vdW-DF-C09 gives orthorhombic WRuO4 in Cmmm, #65 a density of states within about 0.2 eV of the Fermi level of 0.443 states/eV per atom.
PBE0@PBE gives a (010)-oriented surface of orthorhombic SnSiO4 in Cmmm, #65 (film thickness 9.7 Å) an ionization energy of 8.69 eV.
GGA-PBEsol gives a (11-20)-oriented surface of rhombohedral InAlS3 in R3c, #161 (film thickness 12.7 Å) a calculated band gap of 1.42 eV.
PBE+D3(BJ) gives Cr replacing W in hexagonal WVS4 in P-6m2, #187 (on 1 of 4 sublattice sites) a lattice constant a of 3.130 Å, a lattice constant c of 11.81 Å, a mean distance from the doped site to its 6 nearest neighbours of 2.324 Å and a change in volume per atom of -1.271 %.
GGA-PBEsol predicts that a neutral missing Ti atom (site 2 of 4) in orthorhombic ZrTi7N4 in Amm2, #38 (24-atom host supercell, chemical potentials taken from the elemental phases) (remark: doubtful: it includes the strain energy of another functional's geometry) has a formation energy of 4.10 eV.
r²SCAN gives a neutral missing Zn atom (site 3 of 3) in monoclinic Zn5S3Te2 in C2, #5 (40-atom host supercell, chemical potentials taken from the elemental phases) a formation energy of 2.78 eV.
HSE06 predicts that brucite-type H2MnO2 (remark: not the ground state) has a largest spin moment on one atom of 4.609 μB. In the lab, it shows an ordered moment of 4.95 μB (for Mn, at a low temperature).
GGA-PBEsol gives a (11-20)-oriented surface of trigonal CdZnTe2 in P3m1, #156 (film thickness 6.6 Å) an ionization energy of 5.47 eV.
GGA-PBEsol gives a (010)-oriented surface of orthorhombic Pb2ZrTiO6 in Amm2, #38 (film thickness 16.0 Å) an electron affinity of 3.10 eV.
r²SCAN predicts that trigonal PtNi3GeSi in P3m1, #156 has a density of states within about 0.4 eV of the Fermi level of 0.437 states/eV per atom.
r²SCAN gives a (110)-oriented surface of chalcopyrite CuGaTe2 (film thickness 8.6 Å) an electron affinity of 3.87 eV.
GGA-PBE gives a (11-20)-oriented surface of trigonal GaAlPSb in P3m1, #156 (film thickness 4.1 Å) an electron affinity of 3.65 eV.